According to r2SCAN+SOC, the silver strontium antimonide Ag4SrSb2 (space group R-3m, no. 166) (at the lattice parameters of Ag4SrAs2) has a calculated band gap of 0.00 eV. At the r²SCAN level, the calcium copper silver silicide CaCuAgSi2 (space group I-4m2, no. 119) shows a density of states within about 0.2 eV of the Fermi level of 0.272 states/eV per atom, a Drude plasma energy (mean over directions) of 5.556 eV, a Drude plasma energy (in the basal plane) of 5.247 eV, a Drude plasma energy (along c) of 6.128 eV, a resistivity times mean free path, ρλ (mean over directions) of 14.53 10⁻¹⁶ Ω m² and a resistivity times mean free path, ρλ (in the basal plane) of 16.36 10⁻¹⁶ Ω m². At the PBEsol level, Au2 Sb1 Te1 (space group Cm, no. 8) shows a lattice constant a of 7.153 Å, a lattice constant b of 4.151 Å, a lattice constant c of 6.704 Å, a density of 11.50 g/cm³, a mean distance to the nearest neighbour of 2.747 Å and a mean distance from Te to its 3 nearest neighbours of 2.774 Å. At the PBEsol level, La2PtAgZn4 intermetallic (space group Amm2, no. 38) shows a bulk modulus of 86 GPa. At the MS2 level, the strontium palladium phosphide SrPdP (space group I4_1md, no. 109) (-1% [100] uniaxial strain) shows a volume of 21.5 Å³ per atom. At the HSE06 level, the zirconium palladium arsenide ZrPd5As (space group P4/mmm, no. 123) shows a density of states within about 0.2 eV of the Fermi level of 0.295 states/eV per atom. At the PET-OMat-S (machine-learned potential) level, As2 Si1 Sr1 (space group I-42d, no. 122) shows a bulk modulus of 43 GPa. According to r2SCAN+rVV10, ordered GeSSe0.5Te0.5 (space group P3m1, no. 156) (remark: without LO-TO splitting) has a highest zone-center phonon of 374 cm⁻¹. According to HSE06+BSE, tetragonal SrC2 (space group I4/mmm, no. 139) (+1.2% equibiaxial strain in (110)) has a binding energy of the lowest direct exciton of 0.753 eV and a refractive index at 589 nm with excitons of 1.990. According to PET-OMAD-S (machine-learned potential), CaY3Pt4Mg2 (space group C2) (remark: without LO-TO splitting) has a highest zone-center phonon of 326 cm⁻¹. According to PBEsol, the titanium vanadium oxide Ti3VO6 (space group R3, no. 146) has an energy of mixing from V2O3 and Ti2O3 in the R-3c structure of -9.311 meV/atom, a Poisson's ratio (Hill average) of 0.331, a longitudinal speed of sound in a polycrystal of 8.491 km/s, a transverse speed of sound in a polycrystal of 4.271 km/s and an elastic Debye temperature of 660.8 K. In the lab, HgO (Pnma) shows a band gap of 2.2 eV. According to r2SCAN+D3(BJ), montroydite (HgO) has a calculated band gap of 1.56 eV. At the HISS level, ordered SiS0.5Te1.5 (space group Cm, no. 8) shows a calculated smallest direct gap of 1.785 eV. According to PBEsol, Al2 Se4 Te1 (space group I4/m, no. 87) (-2% [110] uniaxial strain) has a calculated band gap of 1.38 eV. According to PBEsol, the cobalt rhodium arsenide CoRh3As4 (space group Pm, no. 6) has a volume of 14.7 Å³ per atom. According to PBEsol, the tantalum nitride Ta4N3 (space group I4/mmm, no. 139) has a phonon-limited resistivity at 300 K of 24.9 μΩ cm. According to r2SCAN+rVV10, Mo4S3SeTe4 (space group P3m1) (+0.8% biaxial strain in the (0001) plane) has a lattice constant a of 3.388 Å, a lattice constant c of 26.71 Å, a density of 6.685 g/cm³, a mean distance to the nearest neighbour of 2.585 Å, a shortest distance from S to its first shell of neighbours of 2.452 Å and a longest distance from S to its first shell of neighbours of 2.460 Å. At the r²SCAN level, Ag1 Cu2 Sb1 Te4 (space group I-42m, no. 121) (+0.75% equibiaxial strain in (110)) shows a volume of 29.8 Å³ per atom. When As2 Te3 (C2/m) is measured, the volume is 28.45 Å³/atom (diffraction). At the rVV10 level, As2 Te3 (space group Pnma, no. 62) shows a volume of 31.7 Å³ per atom. At the PBEsol level, TlBr2I (space group P63/mmc) shows an electron effective mass of 0.75 electron masses. At the r2SCAN+D3(BJ) level, pyrite-type SiN2 (+2% axial strain along [111] at fixed cross-section) shows a static dielectric constant of 10.9. At the TPSS level, WPt5 (space group P2/m) shows a density of states within about 0.4 eV of the Fermi level of 0.886 states/eV per atom. At the LDA level, Mg2AsN3 (space group Cmc21) shows a calculated smallest direct gap of 3.008 eV. At the SevenNet-l3i5 (machine-learned potential) level, Ga4 O4 Si1 (space group I-4, no. 82) shows a volume of 16.1 Å³ per atom.